We ran r2SCAN+rVV10, corrected for spin-orbit coupling on B33 HfPt in Cmcm and found that its formation energy is -1.21 eV per atom. When HfPt (Cmcm) is measured, the formation enthalpy is -226 kJ/mol, or -1.171 eV/atom (experimental value quoted from Gachon et al.).

We ran revPBE+D3 on delafossite copper aluminum dioxide in R-3m and found that its lattice constant a is 2.840 Å and its lattice constant c is 17.058 Å. Experiment gives it a = 2.864, c = 16.95 Å (rhombohedral).

We ran PBE0 on hambergite (Be2(BO3)(OH)) and found that its lattice constant a is 4.420 Å, its lattice constant b is 9.829 Å and its lattice constant c is 12.183 Å. In the lab, Be2(BO3)(OH) (Pbca) shows a = 4.434, b = 9.754, c = 12.231 Å (diffraction, on the paper's own axes).

When hexagonal lanthanum sesquioxide in P-3m1 is calculated with HSEsol, the calculated band gap is 5.19 eV. Experimentally, it has a band gap of 6.0 eV (indirect, approximate).

When Na2Ti6O13 in C2/m is calculated with HSEsol, the calculated band gap is 4.74 eV. When it is measured, the band gap is 3.5 eV (powder).

We ran PET-OMAD, Reuss's bound at 300 K, on a structure that the potential relaxed and DFT didn't on Mg3Al2Si3O12 in Ia-3d and found that its bulk modulus is 155 GPa. As measured, it has a bulk modulus of 175 GPa (garnet, adiabatic).

When beta-tripotassium hexafluoroaluminate in I4/m is calculated with r2SCAN, the lattice constant a is 13.263 Å and the lattice constant c is 8.573 Å.

We ran r2SCAN+D4 on VCo3 in P63/mmc and found that its lattice constant a is 4.964 Å and its lattice constant c is 12.104 Å. Experiment gives it a = 5.032, c = 12.27 Å (diffraction).

We ran r2SCAN on diaspore (aluminium oxide hydroxide) in Pnma and found that its volume is 7.4 Å³ per atom. In experiments on it, the volume is 7.37 Å³/atom (diffraction).

We ran optB88-vdW on bixbyite diindium trioxide and found that its isotropic shear modulus is 57.5 GPa, its isotropic Young's modulus is 153 GPa, its isotropic Poisson's ratio is 0.330, its elastic constant C11 is 226 GPa, its elastic constant C12 is 112 GPa and its elastic constant C13 is 112 GPa. When In2O3 (phase not stated) is measured, the Young's modulus is 160.03 GPa (film, 298 K, crystallised by plasma bombardment at -800 V bias, on glass, 30 nm indentation depth, nanoindentation).

When gadolinium orthoferrite (GdFeO3) is calculated with revPBE, the lattice constant a is 5.709 Å, the lattice constant b is 7.765 Å and the lattice constant c is 5.391 Å. Measurements on it find a = 5.346, b = 5.6, c = 7.662 Å (orthorhombic perovskite, 293 K, Pbnm setting, powder XRD, on the paper's own axes).

When hexagonal rhenium diboride is calculated with r2SCAN+D4, the lattice constant a is 2.896 Å and the lattice constant c is 7.447 Å. Experiment gives it a = 2.899 Å (hexagonal ReB2, synchrotron powder XRD).

When osmium tetraoxide in C2/c is calculated with BLYP (remark: it relaxed far from the starting structure), the volume is 72.3 Å³ per atom. In the lab, OsO4 (C2) shows a volume of 16.43 Å³/atom (diffraction).

When Lu5In3 in P63/mcm is calculated with r2SCAN+D3, the lattice constant a is 8.778 Å and the lattice constant c is 6.325 Å.

When beta-dimagnesium silicide is calculated with vdW-DF2, the formation energy is -0.18 eV per atom. In the lab, it shows a formation enthalpy of -67 kJ/mol, or -0.23 eV/atom.

We ran G0W0@HSE06 on Tl2O3 in Ia-3 (on the HSE06 structure) and found that its calculated band gap is 0.50 eV. When it is measured, the band gap is 1.4 eV.

When lacunar spinel GaNb4S8 is calculated with vdW-DF3-opt2, the magnetic moment is 0.00 μB per atom.

When Cr5B3 in I4/mcm is calculated with r2SCANh, the spin moment of Cr is 1.39 μB.

When RbAuI3 in C2/m is calculated with LAK, the lattice constant a is 13.156 Å, the lattice constant b is 7.985 Å, the lattice constant c is 9.337 Å and the cell angle β is 116.22 degrees. In experiments on it, a = 13.447, b = 7.873, c = 8.767 Å (single crystal, 200 K, single-crystal X-ray diffraction, on the paper's own axes).

We ran PBE on Co2Al5 in P63/mmc and found that its longitudinal speed of sound is 7.44 km/s, its transverse speed of sound is 4.41 km/s and its Debye temperature is 605 K. As measured, it has a Debye temperature of 601 K (single crystal, calorimetric, relaxation calorimetry).

We ran PBE+D3 on colquiriite lithium calcium aluminium fluoride and found that its isotropic shear modulus is 37.1 GPa, its isotropic Young's modulus is 94.5 GPa, its isotropic Poisson's ratio is 0.275, its elastic constant C11 is 118 GPa, its elastic constant C12 is 43.1 GPa and its elastic constant C13 is 50.6 GPa. In experiments on it, the Young's modulus is 96 GPa.

We ran HSE06 on tetragonal dimanganese antimonide in P4/nmm and found that its spin moment of Mn is 4.56 μB. When it is measured, the ordered moment is 3.9 μB (for Mn, site II, neutron diffraction).

We ran B3LYP on vulcanite CuTe in Pmmn (remark: it relaxed far from the starting structure) and found that its volume is 37.0 Å³ per atom. Experiment gives it a volume of 21.37 Å³/atom (diffraction).

When yttrium nickel borocarbide in I4/mmm is calculated with PBEsol, the elastic constant C33 is 290 GPa, the elastic constant C44 is 64.3 GPa and the elastic constant C66 is 139 GPa. When it is measured, the C33 is 256.1 GPa (77 K, ultrasonic phase method), the C44 is 64.4 GPa (300 K, ultrasound) and the C66 is 140 GPa (77 K, ultrasonic phase method).